GW (G0W0 from PBE) run on zinc-blende aluminum arsenide, +4.5% axial strain in the [001] direction finished: calculated band gap = 1.83 eV; vs lab value: unstrained AlAs (zinc blende, F-43m): band gap = 2.15 eV (300 K, indirect)
PET-OMat-S (machine-learned potential) run on tetragonal NbGa3 (I4/mmm), +1.5% equibiaxial strain in (001), other strain components zero finished: energy relative to the unstrained cell = 7.392 meV/atom, mean in-plane stress, positive in tension = 4.650 GPa
DFT (r2SCAN) run on tetragonal InAl2NAs2 (I-4m2), (001) plane strained biaxially by +1% finished: volume = 19.2 Å³/atom
PW91 run on tetragonal LaIrSi3 (I4mm) finished: density of states within about 0.2 eV of the Fermi level = 0.327 states/eV per atom
DFT (r2SCAN) run on rhombohedral Li3In2 (R-3m) finished: resistivity times mean free path, ρλ (along c) = 22.24 10⁻¹⁶ Ω m²
DFT-PBEsol run on NbFeSb (F-43m) finished: bulk modulus = 184 GPa
PBE+D3(BJ) run on T2-MgAl2C2 (P-3m1) finished: volume = 11.3 Å³/atom; vs lab value: volume = 11.49 Å³/atom (298 K, diffraction)
DFT-PBEsol run on cubic MgLi2 (Fd-3m) finished: density = 1.075 g/cm³, mean distance to the nearest neighbour = 2.911 Å, lattice constant a = 7.785 Å, mean distance from the Li site to its 6 nearest neighbours = 2.752 Å